DFT results

[DFT-r2SCAN] RbLiBe2As2 (P-3m1): formation energy = -0.52 eV per atom
[r²SCAN+U] MnNbBO5 (C2/c): formation energy = -2.62 eV per atom
[DFT-r2SCAN] TaNi₆Al (P4/mmm, tetragonal): formation energy = -0.41 eV per atom
[rev-vdW-DF2] monoclinic indium monoselenide: formation energy = -0.48 eV per atom [lab value: InSe (phase not stated): formation enthalpy -28 kcal/mol, or -0.607 eV/atom (298 K)]
[DFT-r2SCAN] Th2Ta3O11 (Cm): formation energy = -3.37 eV per atom
[DFT-PBE] (H₃O)LuF₄ (Cc, monoclinic): formation energy = -2.47 eV per atom
[r²SCAN+D4] GeOS (Pmc2₁, orthorhombic): formation energy = -1.07 eV per atom
[DFT-PBE] CsSiBO₄ (P6₃mc, hexagonal): formation energy = -2.40 eV per atom
[DFT-r2SCAN] Al₅C₃N (R3̄m, rhombohedral), spin-paired calculation: formation energy = -0.46 eV per atom
[DFT-r2SCAN] HfPdAl (Pnma, orthorhombic): formation energy = -0.72 eV per atom
[r²SCAN+rVV10] RbCoSn₃ (P6₃/mmc, hexagonal): formation energy = -0.06 eV per atom
[r²SCAN+U] monoclinic Li₂MnO₃: formation energy = -2.20 eV per atom [lab value: formation enthalpy -1230 kJ/mol (powder, quoted experimental value)]